Formula, Symmetry, Method, Result, measured
triclinic Li2VF5·H2O, "P-1, triclinic", r²SCAN+U, calculated least direct gap 1.94 eV, -
monoclinic Ba6PdAs2N, "P2_1/c, monoclinic", DFT-HSE06, calculated least direct gap 0.11 eV, -
orthorhombic ordered Ba0.5Ca0.5Te, "Pmmn, orthorhombic", DFT-HSE06, calculated least direct gap 2.21 eV; calculated band gap with spin-orbit coupling 1.92 eV; calculated least direct gap with spin-orbit coupling 1.92 eV, -
cubic ScRuIrSi, "F-43m, cubic", DFT-HSE06, calculated least direct gap 0.38 eV; calculated band gap with spin-orbit coupling 0.16 eV; calculated least direct gap with spin-orbit coupling 0.20 eV, -
triclinic Yb2Cu3(TeO3)4Cl4, "P-1, triclinic", DFT-HSE06, calculated least direct gap 3.41 eV, -
tetragonal CsBr2F11, "I4/mcm, tetragonal", DFT-HSE06, calculated least direct gap 4.44 eV; calculated band gap with spin-orbit coupling 4.40 eV, -
monoclinic CaGe(PO4)2, "C2/c, monoclinic", DFT-HSE06, calculated least direct gap 6.67 eV; calculated band gap with spin-orbit coupling 6.44 eV, -
C14H13N3O7Zn, P-1, r²SCAN+rVV10, calculated least direct gap 2.82 eV, -
monoclinic KMnS2, "C2/c, monoclinic", DFT-HSE06, calculated least direct gap 1.52 eV, -
orthorhombic perovskite SrPbO3, -, DFT-HSE06, calculated least direct gap 1.38 eV; calculated band gap with spin-orbit coupling 1.36 eV; calculated least direct gap with spin-orbit coupling 1.36 eV, band gap = 1.76 eV (optical)
RaNiF4, Cmc21, DFT-HSE06, calculated least direct gap 6.11 eV; calculated band gap with spin-orbit coupling 6.06 eV, -
hexagonal-diamond Ge, -, DFT-HSE06, calculated least direct gap 0.39 eV; calculated band gap with spin-orbit coupling 0.28 eV; calculated least direct gap with spin-orbit coupling 0.28 eV, -
KLiWO4, Cc, DFT-HSE06, calculated least direct gap 6.76 eV; calculated band gap with spin-orbit coupling 6.66 eV; calculated least direct gap with spin-orbit coupling 6.75 eV, -
trigonal TlAgThBr6, "P-31c, trigonal", r²SCAN+rVV10, calculated least direct gap 3.28 eV; calculated band gap with spin-orbit coupling 3.11 eV, -
K6PbI8, Fm-3m, DFT-HSE06, calculated least direct gap 4.33 eV; calculated band gap with spin-orbit coupling 3.45 eV; calculated least direct gap with spin-orbit coupling 3.61 eV, -
monoclinic Tl3Sn2TaS6, "C2/m, monoclinic", DFT-HSE06, calculated least direct gap 0.98 eV; calculated band gap with spin-orbit coupling 0.74 eV; calculated least direct gap with spin-orbit coupling 0.86 eV, -